First-principles data

crystal; space group; system; theory; volume [Å^3/atom]; measured
Fe1 Nb1 O6 Pb2; No. 25; no spin; LDA+U; 12; -
C3 Ta1 Zr2; No. 164; -; DFT-LDA; 12; -
Cd4 Cl1 I1 N6; No. 5; -; vdW-DF-cx; 14; -
L12 ScPt3; -; -; rSCAN; 16; volume = 15.45 Å³/atom (diffraction)
MnRhNiSn; F-43m; +1% biaxial strain in the (111) plane; PET-OMat-S (machine-learned potential); 15; -
Hf1 Mo2 N4 Zr1; No. 8; -; PET-OMat-S (machine-learned potential); 11; -
Al1 B1 N2; No. 156; +1.5% biaxial strain in the (0001) plane; DFT (PBEsol); 8; -
O8 Si3 Sn1; No. 160; at 7.5 GPa; PET-OMat-S (machine-learned potential); 19; -
Mg1 O3 Ti1; No. 99; at 15 GPa; SCAN; 11; Mg1 O3 Ti1 (R-3) at ambient pressure: volume = 10.25 Å³/atom (diffraction)
NiAg2Hg; C2/m; +1.6% biaxial strain in the (100) plane; DFT (PBE); 17; -
2H-ZnS; -; -; r2SCAN meta-GGA; 20; volume = 19.81 Å³/atom (diffraction)
Al1 In1 N4 Zr2; No. 65; -; PET-OMat-S (machine-learned potential); 12; -
NaNO2; Imm2; -1% uniaxial strain along [010]; PET-OMAD-S (machine-learned potential); 13; unstrained NaNO2 (Imm2): volume = 13.92 Å³/atom (diffraction)
As1 In2 P1; No. 122; +1.6% biaxial strain in the (100) plane; DFT (PBEsol); 27; -
Ta2NbC3; Immm; -1.2% uniaxial strain along [100]; MACE-MPA-0 (machine-learned potential); 11; -
Au1 Pb4 Pd1 Sb4; No. 21; -; DFT (PBEsol); 26; -